- hexagonal ZrRh₃Ge₂ in P6₃/mmc, No. 194, (101̄0) surface plane, 11.0 Å film: hybrid DFT (HSE06) density of states within about 0.2 eV of the Fermi level 0.317 states/eV per atom
- orthorhombic Ta₅Al₃ in Fmmm, No. 69, neutral B at an interstitial site (Bᵢ), 32-atom cell: rev-vdW-DF2 density of states within about 0.4 eV of the Fermi level 0.511 states/eV per atom
- neodymium monotelluride (NdTe), (001) film, about 10 Å thick: DFT-PBEsol lattice constant a 4.467 Å, mean distance to the nearest neighbour 3.097 Å, height between the outermost atoms 6.561 Å
- MgCdTe2 in Pmc21, (110) surface, 7.9 Å film: DFT (r2SCAN) electron affinity 3.44 eV
- trigonal TiMoN₂ in P3̄m1, No. 164, (101̄0) surface plane, 4.9 Å film: DFT (r2SCAN) work function 4.33 eV
- rhombohedral CsRb₂K₂LiBi₂ in R3̄m, No. 166: DFT (r2SCAN) energy of formation -0.53 eV/atom
- rhombohedral Ag₅Cu₂ in R3̄m, No. 166, In-on-Ag substitution (InAg) (site 1 of 3), 1 in 20: r2SCAN+D3(BJ) (remark: doubtful) density of states within about 0.4 eV of the Fermi level 0.244 states/eV per atom
- orthorhombic SmRhO₃ in Pnma, No. 62: hybrid DFT (HSE06) calculated band gap 2.39 eV
- trigonal Hf₂CN₄ in P3̄m1, No. 164, (112̄0) surface plane, 5.3 Å film: DFT-PBEsol calculated smallest direct gap 1.775 eV
- triclinic Ru₃Ir₂Cu₂Al₃ in P1̄, No. 2, neutral Ir vacancy (VIr), 30-atom cell: DFT (r2SCAN) density of states within about 0.4 eV of the Fermi level 0.839 states/eV per atom
- YSc4AlN6 in Pmmm, Pb substituting for Sc (site 1 of 2), 1 in 8: BEEF-vdW (remark: doubtful: it includes the strain energy of another functional's geometry) substitution energy 6.53 eV
- trigonal AuPd₂InSn₂ in P3̄m1, No. 164, (101̄0) surface plane, 4.0 Å film: DFT (r2SCAN) work function 4.45 eV
- tetragonal VCo₄Al₅ in P4/mmm, No. 123: DFT (r2SCAN) lattice constant a 2.802 Å, lattice constant c 15.06 Å
- La3AlO6 in Cmc21, H substituting for O (site 3 of 4), 1 in 24: r2SCAN+D3(BJ)-ATM net spin moment of the cell 1 μB, largest spin moment on one atom 0.053 μB
- zinc-blende indium(III) phosphide in F4̄3m, No. 216, (1 1 0) surface plane, 18.7 Å film: mBEEF ionization energy 5.62 eV; vs experiment: ionisation energy = 5.77 eV (single crystal, (110) face, 1x1 surface)
- monoclinic SnSe₅ in C2/m, No. 12, sheet, 1 layer: HSE06+D3 ionization energy 6.20 eV
- Ti5ZnGa2 in C2/m, Hg substituting for Zn, 1 in 4: PET-OMAD-S (machine-learned potential) substitution energy -0.01 eV
- Co2Ni8Zn in C2/m: hybrid DFT (HSE06) net moment 0.90 μB/atom
- orthorhombic Cs₄Mg₂SnSi in Amm2, No. 38: vdW-DF volume 47.5 Å³/atom
- rhombohedral Pb₄SnS₅ in R3̄m, No. 166, (112̄0) surface plane, 6.2 Å film: DFT-PBEsol electron affinity 3.89 eV
- hexagonal Zr₅Pb₃Sb in P6₃/mcm, No. 193, neutral Zr-on-Pb antisite defect (ZrPb), 36-atom cell: r2SCAN+rVV10 density of states within about 0.4 eV of the Fermi level 0.560 states/eV per atom
- tetragonal RhCo₂Al₃ in P4/mmm, No. 123: DFT-PBEsol density of states within about 0.2 eV of the Fermi level 0.431 states/eV per atom, spin polarisation near the Fermi level 12.47 %, largest spin moment on one atom 0.088 μB
- wolframite-type InVO4 in P2/c: hybrid DFT (HSE06) volume 10.9 Å³/atom; vs experiment: InVO4 (Cmcm): volume = 13.53 Å³/atom (diffraction)
- tetragonal Ca₃PBr₂Cl in P4/mmm, No. 123: DFT (LDA) shear modulus (Hill average) 29.06 GPa, Young's modulus (Hill average) 72.13 GPa, energy of mixing from Ca3PBr3 and Ca3PCl3 in the Pm-3m structure 4.847 meV/atom, Poisson's ratio (Hill average) 0.241, longitudinal speed of sound in a polycrystal 5.188 km/s, transverse speed of sound in a polycrystal 3.030 km/s
- tetragonal Ba₄Sc₂TaSnO₁₂ in I4/mmm, No. 139: SevenNet-l3i5 (machine-learned potential) volume 14.6 Å³/atom
- BaHfP2O8 in C2/m, As substituting for P, 1 in 6: rVV10 (remark: doubtful: it includes the strain energy of another functional's geometry) substitution energy 4.21 eV
- hexagonal Sr₂AgPdNi₇Au in P6̄m2, No. 187: DFT-PBEsol volume 15.7 Å³/atom
- Sn2SSe3 in Cm: r2SCAN+D3(BJ) volume 25.5 Å³/atom
- monoclinic BaSbAsP in C2, No. 5: MACE-MPA-0 (machine-learned potential) shear modulus (Hill average) 14.95 GPa, Young's modulus (Hill average) 38.71 GPa, highest zone-centre vibration of the computed cell 259.5 cm⁻¹, energy of mixing from BaSbAs2 and BaSbP2 in the C2/m structure 14.58 meV/atom, Poisson's ratio (Hill average) 0.294, longitudinal speed of sound in a polycrystal 3.174 km/s
- triclinic CaNbO₄ in P1̄, No. 2, (1 1 0) surface plane, 3.7 Å film: DFT (r2SCAN) mean distance to the nearest neighbour 1.865 Å, distance between the film's outermost nuclei 2.200 Å, shortest distance between two atoms 1.466 Å
- InGa3Al3Sb7 in P1, neutral Sb vacancy (site 4 of 7), 28-atom cell: hybrid DFT (HSE06) (remark: doubtful: the run may have ended in a false, metastable or unconverged electronic or spin state) calculated widest gap near the Fermi level 0.229 eV
- cubic CaScZn₄ in F4̄3m, No. 216, Zr-on-Sc substitution (ZrSc), 1 in 4: hybrid DFT (HSE06) substitution energy 0.67 eV